First-principles data

compound & symmetry & system & theory & mean atomic volume [Å³/atom] & measured \\
\hline
CSi & P6$_{3}$/mmc & - & GFN1-xTB (tight binding) & 17.4 & CSi (24-layer polytype, R3m): volume = 10.37 Å³/atom (diffraction) \\
NbO$_{8}$Ta$_{2}$Ti & Immm & +1% uniaxial strain along [100] & DFT-r2SCAN & 11.5 & - \\
MnSbPO5 & C2/m & - & PBE+U & 12.6 & - \\
TaW & Cmmm & +1% uniaxial strain along [010] & SevenNet-0 (machine-learned potential) & 17.1 & - \\